With PET-OMat-S (machine-learned potential), we obtain for ZnTe (zinc telluride) (space group P63/mmc, no. 194) (P = 1 GPa) a volume per atom of 23.8 Å³ per atom. In experiments on ZnTe (F-43m) at ambient pressure, the volume is 28.22 Å³/atom (diffraction).

With RPBE, we obtain for ordered AlP0.5As0.5 (space group Pm, no. 6) a calculated E_gap of 1.41 eV.

Calculations on VNbCP (space group R3m, no. 160) with BLYP yield a density of states within about 0.2 eV of the Fermi energy of 0.599 states/eV per atom and an avg. Fermi velocity v_F of 3.363 10⁵ m/s.

Calculations on AlBN2 (space group Pmmn, no. 59) with rev-vdW-DF2 yield an electron effective mass of 0.62 mₑ.

With PBEsol, we obtain for NiAgCu2 (space group P21/m, no. 11) (under biaxial strain of -2% in the (010) plane) a volume per atom of 12.3 Å³ per atom.

With PET-OMAD-S (machine-learned potential), we obtain for Li3Zr2Ir3B (space group R3m, no. 160) (remark: without LO-TO splitting) a highest optical phonon frequency at Γ of 660 1/cm.

Calculations on ordered Ga0.5Al0.5N (space group P3m1, no. 156) (-0.75% [0001] uniaxial strain) with PET-OMat-S (machine-learned potential) yield a volume per atom of 11.1 Å³ per atom.

Calculations on ZnO (zinc oxide) ([0001]–[11-20] shear strain: +5.4%) with PBE (remark: without LO-TO splitting) yield a highest optical phonon frequency at Γ of 509 1/cm. In experiments on unstrained ZnO (P63mc), the highest zone-centre phonon is 551.7 cm⁻¹ (single crystal, 10 K, inelastic neutron scattering).

Calculations on HfO2 (hafnium oxide) (space group P42/nmc, no. 137) (+3% biaxial strain parallel to (001), zero out-of-plane strain) with GW (G0W0@LDA) yield a calculated min. direct gap of 6.162 eV. When unstrained HfO2 (monoclinic, P21/c) is measured, the smallest direct gap is 5.61 eV (powder, 300 K, diffuse reflectance).

Calculations on Cs2Cu2TiSe4 (space group P42/mcm, no. 132) (under biaxial strain of -3% in the (001) plane) with PBEsol yield a strain energy per atom of 10.53 meV atom⁻¹ and an average in-plane normal stress (+ tensile, − compressive) of -2.109 GPa.

With MACE-MPA-0 (machine-learned potential), we obtain for Pt2NiGe2 (space group Amm2, no. 38) an E_f of -0.38 eV/atom.

Calculations on ordered ReSe1.5Te0.5 (space group P3m1, no. 156) with optB88-vdW (remark: doubtful: it includes the strain energy of another functional's geometry) yield an E_f of 0.03 eV/atom.